Simulation summary

| crystal | space group | system | method | remark | maximum zone-center phonon frequency (no LO-TO splitting) [cm⁻¹] | observed |
|---|---|---|---|---|---|---|
| Ga6 Zr1 | Fm-3m | - | PET-MAD-S 1.6 (machine-learned potential) | without LO-TO splitting | 240 | - |
| Nb7 Sn1 | I4/mmm | - | PBEsol | without LO-TO splitting | 226 | - |
| ordered Ge<sub>1.5</sub>Si<sub>0.5</sub>C | Cm | - | GFN1-xTB (tight binding) | without LO-TO splitting | 924 | - |
| Mo2 P3 | C2/m | - | PET-OMat-S (machine-learned potential) | without LO-TO splitting | 455 | - |
| Ta2FeZn | P4/mmm | - | r²SCAN | without LO-TO splitting | 209 | - |
| Hf1 N1 Nb1 | P4/nmm | - | HSE06 | without LO-TO splitting | 529 | - |
| Cd3 Hg1 Se2 Te2 | Amm2 | - | PET-OMat-S (machine-learned potential) | without LO-TO splitting | 158 | - |
| Ge2 O12 Y5 | C2/m | - | MACE-MPA-0 (machine-learned potential) | without LO-TO splitting | 630 | - |
| Al1 Cu2 Pd1 | P4/mmm | - | EAM (force field) | doubtful: it relaxed to a cell whose proportions differ from the given one's by over 8%; without LO-TO splitting | 287 | - |
| As2 La4 Te1 W1 | P2/m | - | PET-MAD-S 1.6 (machine-learned potential) | without LO-TO splitting | 159 | - |
| layered perovskite strontium orthotitanate | - | +1.5% biaxial strain in the (001) plane | PBEsol | without LO-TO splitting | 570 | unstrained Sr2TiO4 (I4/mmm): highest zone-centre phonon 578 cm⁻¹ (powder, Raman) |
| Se6 Sn5 | C2/m | - | MACE-MPA-0 (machine-learned potential) | without LO-TO splitting | 147 | - |
| Cu5 La1 | F-43m | - | PET-OMAD-S (machine-learned potential) | without LO-TO splitting | 269 | - |
| As1 Au3 Ba1 Pb4 Sr1 | Pmm2 | - | SevenNet-0 (machine-learned potential) | without LO-TO splitting | 110 | - |
| Ag2 Cu1 Fr1 S2 | C2/m | - | GAM | without LO-TO splitting | 368 | - |
| C<sub>6</sub>H<sub>4</sub>S<sub>4</sub> | P2<sub>1</sub>/c | at 1.5 GPa | r2SCAN+D3(BJ) | without LO-TO splitting | 3237 | - |